Computed values

Task: estimate the DFT (PBE) result for In3Na5O4 (I4/mmm).
Answer: density of states within about 0.4 eV of the Fermi level 0.360 states/eV per atom

Q: What does SevenNet-l3i5+D3(BJ) (machine-learned potential) give for SnPt2S6 (P-31m) (+2% biaxial strain in the (0001) plane)?
A: The energy relative to the unstrained cell is 6.708 meV/atom and the mean in-plane stress, positive in tension is 2.692 GPa.

Task: estimate the LDA (VWN) result for Ni2AlSb (P4mm) (biaxially strained by +3% in the (100) plane).
Answer: density of states within about 0.2 eV of the Fermi level 0.392 states/eV per atom and mean Fermi velocity 4.967 10⁵ m/s

Task: estimate the HSE06@PBE result for Al2PAs (Cm).
Answer: calculated band gap 2.2 eV

Q: What does DFT (PBEsol) give for Ru7B3 (P6_3mc) (biaxially strained by -1% in the (10-10) plane)?
A: The density of states within about 0.4 eV of the Fermi level is 0.840 states/eV per atom, the energy relative to the unstrained cell is 3.655 meV/atom and the mean in-plane stress, positive in tension is -5.133 GPa.

Task: estimate the WC result for LaTaO4 (Cmc21) (+1.2% biaxial strain in the (001) plane).
Answer: volume 14 Å³ per atom
In the lab, unstrained LaTaO4 (Cmc21) shows a volume of 13.70 Å³/atom (diffraction).

Task: estimate the DFT (r2SCAN) result for zinc-blende GaAs (F-43m).
Answer: Poisson's ratio (Hill average) 0.238, Vickers hardness (empirical estimate) 6.964 GPa, longitudinal speed of sound in a polycrystal 5.038 km/s, transverse speed of sound in a polycrystal 2.954 km/s and elastic Debye temperature 344.2 K
In experiments on it, the Poisson's ratio is 0.29 (sphalerite), the microindentation hardness is 721 kgf/mm², the longitudinal speed of sound is 5.12 km/s, the transverse speed of sound is 3.35 km/s (single crystal, 300 K, piezoelectrically active shear mode) and the Debye temperature is 344 K (0 K).

Q: What does Vashishta (force field) give for 15R-silicon carbide (R3m)?
A: The volume is 10 Å³ per atom.
In experiments on SiC (P3m1), the volume is 10.35 Å³/atom (diffraction).

Task: estimate the DFT (PBE) result for PbCdHgSn2S5 (I4mm).
Answer: lattice constant a 4.072 Å, lattice constant c 29.12 Å, density 6.314 g/cm³ and mean distance to the nearest neighbour 2.729 Å

Task: estimate the revPBE result for Mn2ZrTiO6 (R3) (biaxially strained by -0.75% in the (0001) plane) (remark: doubtful: it includes the strain energy of another functional's geometry).
Answer: energy relative to the unstrained cell 11.72 meV/atom

Q: What does MACE-MPA-0 (machine-learned potential) give for BaSrZr2O6 (Pmm2)?
A: The bulk modulus is 143 GPa.

Task: estimate the HSE06@PBE result for Mg2ZnO3 (P-3m1).
Answer: calculated smallest direct gap 5.086 eV

Q: What does DFT (PBEsol) give for Ag3Zn3SnGe (Pm)?
A: The density is 8.594 g/cm³, the mean distance to the nearest neighbour is 2.713 Å, the lattice constant a is 5.189 Å, the lattice constant b is 4.538 Å, the lattice constant c is 5.903 Å and the β of the conventional cell is 98.70 °.

Task: estimate the MACE-MPA-0 (machine-learned potential) result for Al6N5P (Cm).
Answer: volume 12 Å³ per atom

Task: estimate the SCAN result for Al4As3P (P-43m) (remark: without LO-TO splitting).
Answer: highest zone-center phonon frequency 400 cm⁻¹

Task: estimate the DFT (PBE) result for NbCu (P-6m2).
Answer: density of states within about 0.2 eV of the Fermi level 0.788 states/eV per atom and mean Fermi velocity 5.105 10⁵ m/s